CaZn [Pm-3m] by PBEsol => density 3.71 g/cm³, energy above competing phases 12 meV/atom, states at Fermi level 0.64 per eV per atom; vs expt.: CaZn (CrB type, Cmcm): density = 3.23 g/cm³ (X-ray density, X-ray diffraction)
ZnSb2 [P41212] by HSE06 => computed least direct gap 1.42 eV
LiSrAl₃ [I4̄m2, tetragonal] by LDA => shear modulus 34 GPa, Young's modulus 84 GPa
Ga₃GeSbAs₂ [Pmn2₁, orthorhombic] by r2SCAN+rVV10 => shear modulus 44 GPa, Young's modulus 108 GPa
Hf₃VB₈(112̄8) surface [P6/mmm, hexagonal] by LDA => work function 4.38 eV
strontium yttrium oxide (SrY₂O₄) [Pnma, orthorhombic] by HSE06 => computed least direct gap 5.31 eV; vs expt.: band gap = 6.1 eV (vacuum-ultraviolet reflectance)
tetragonal bismuthyl iodide, temperature: 300 by Boltzmann equation in r2SCAN+rVV10 => mean lattice thermal conductivity at 300 K by the Boltzmann equation in r2SCAN 2.66 W/(m K), lattice thermal conductivity in its worst direction at 300 K by the Boltzmann equation in r2SCAN 0.57 W/(m K), ratio of the lattice thermal conductivity in r2SCAN with dispersion forces at 300 K in the best direction to that in the worst 6.5, mean width of the phonons, as a share of their frequency, in r2SCAN with dispersion forces at 300 K 4.1 %, share of the lattice thermal conductivity that is tunnelling between modes at 300 K by the Boltzmann equation in r2SCAN 4.00 %
BeGa2O4 [Pnma] by r²SCAN => density 5.36 g/cm³, energy above competing phases 70 meV/atom, cohesive energy 5.25 eV/atom
BeSO4 [I-4] by r²SCAN => electronic permittivity by r2SCAN 2.38
B2 cesium fluoride by HSE06 => computed band gap 8.01 eV; vs expt.: CsF (Fm-3m): band gap = 10.0 eV
Rb₄Cu₆O₅ [P31m, trigonal] by r2SCAN+U => lattice thermal conductivity along c at 300 K by the Boltzmann equation in r2SCAN+U 0.42 W/(m K), free path beyond which half of the heat is carried at 300 K by the Boltzmann equation in r2SCAN+U 4.6 nm, mean lattice thermal conductivity with one isotope of each element at 300 K by the Boltzmann equation in r2SCAN+U 0.55 W/(m K), share of the heat-carrying phonons' scattering that is by four-phonon collisions at 300 K by the Boltzmann equation in r2SCAN+U 22.0 %
Li₂Sn(OH)₆·2H₂O [P2₁/c, monoclinic] by r2SCAN+rVV10 => density 2.75 g/cm³, energy above competing phases -9 meV/atom, cohesive energy 3.91 eV/atom